formula & space group & system & expt. & functional & remark & result \\
\hline
SrPb2O2I2 & C2/m & (001) plane strained biaxially by +1% & - & r2SCAN+rVV10 & - & a 13.55 Å; unit-cell edge length b 4.143 Å; lattice parameter c 8.715 Å; density 6.567 g/cm³; mean NN distance 2.556 Å; minimum distance from I to its nearest neighbors 3.244 Å \\
Ba4Ra2As3I3 & P-1 & - & - & hybrid DFT (HSE06) & - & highest phonon frequency at q = 0 for the cell used in the calculation 134.3 cm-1; excess enthalpy over a mechanical mixture of R-3m Ra2AsI and R-3m Ba2AsI 2.487 meV/atom \\
Mo6IrPt & Pm-3 & - & - & r2SCAN-L & - & formation enthalpy -0.1 eV atom⁻¹ \\
Fr2NaGaF6 & Fm-3m & - & - & hybrid DFT (HSE06) & - & formation enthalpy -2.9 eV atom⁻¹ \\
ZrCuIn5 & P4/mmm & - & - & hybrid DFT (HSE06) & doubtful: it includes the strain energy of another functional's geometry & formation enthalpy -0.1 eV atom⁻¹ \\
NbMo7 & I4/mmm & - & - & DFT (r2SCAN) & - & phonon-limited basal-plane resistivity at 300 K 5.379 μΩ·cm; ρ_ph(300 K) along c 5.537 μΩ·cm; e-ph coupling constant 0.336; electronic mean free path ℓ at 300 K 14.86 nm \\
ordered RuGe0.5Sn0.5 & P4/mmm & - & - & hybrid DFT (HSE06) & - & average volume per atom 15 Å^3/atom \\
La4Se3SPo2 & Cm & - & - & DFT (PBEsol) & - & average bond length from S to its 4 closest atoms 2.867 Å; average bond length from Se to its 4 closest atoms 2.921 Å \\
211 MAX phase Nb2AlC & - & - & - & hybrid DFT (HSE06) & - & density of states N(E) averaged over approximately E_F ± 0.2 eV 0.324 states/eV per atom \\
NaAg5Po2F2 & I4/mmm & - & - & hybrid DFT (HSE06) & - & calculated band-gap energy 0.0 eV \\
Ba2HFI2 & P-4m2 & - & - & DFT (r2SCAN) & - & average volume per atom 29 Å^3/atom \\
YTiAg4 & Cmmm & - & - & HSE12s & - & calculated band-gap energy 0.0 eV \\
Ti2CuB2 & P4/mbm & - & - & TPSS & - & average volume per atom 11 Å^3/atom \\
ordered Ba0.75Ca0.25Te & Cmmm & (001) plane strained biaxially by -1% & - & DFT (r2SCAN) & - & strain energy 1.628 meV/atom; average in-plane stress (tensile positive) -0.643 GPa \\
Mg4Pt2GaGe & P-6m2 & - & - & DFT (PBEsol) & - & incompressibility 97 GPa \\
Cs2PdH6 & Fm-3m & - & - & DFT-LDA & - & minimum optical phonon frequency ω_min at the Γ point (imaginary modes negative) 61.36 cm-1; average electronic part of the relative permittivity 3.069; directionally averaged long-wavelength refractive index 1.752; birefringence (n_e − n_o) 0.000 \\
3R-MoS2 & R3m & 2 GPa & MoS2 (P63/mmc) at ambient pressure: highest zone-centre phonon = 470 cm⁻¹ (300 K, infrared reflectivity) & vdW-DF-cx & without LO-TO splitting & highest optical phonon frequency at Γ 466 cm-1 \\
ordered Ba2Sb0.5As0.5 & Cmcm & - & - & r2SCAN+SOC & - & average volume per atom 41 Å^3/atom \\
ordered Mg0.5Hg0.5Te & Pmn2_1 & 3 GPa & - & PET-MAD-S 1.6 (machine-learned potential) & - & average volume per atom 32 Å^3/atom \\
SnGe2O6 & P-31m & - & - & r2SCAN+D3(BJ) & without LO-TO splitting & highest optical phonon frequency at Γ 762 cm-1 \\
Cu2As & Fm-3m & - & - & DFT (r2SCAN) & - & density 7.387 g/cm³; mean NN distance 2.452 Å; a 5.663 Å; mean Cu-site bond distance (CN = 4) 2.452 Å \\
LaRuIrB2 & I-4m2 & - & - & PET-OMat-S (machine-learned potential) & - & formation enthalpy -0.6 eV atom⁻¹ \\
SnGe7Si4 & P1 & (001) plane strained biaxially by +1.6% & - & HISS+SOC & - & calculated band-gap energy 0.8 eV \\
Cs4H4TeS3 & Cm & - & - & DFT (PBEsol) & - & minimum optical phonon frequency ω_min at the Γ point (imaginary modes negative) 21.29 cm-1 \\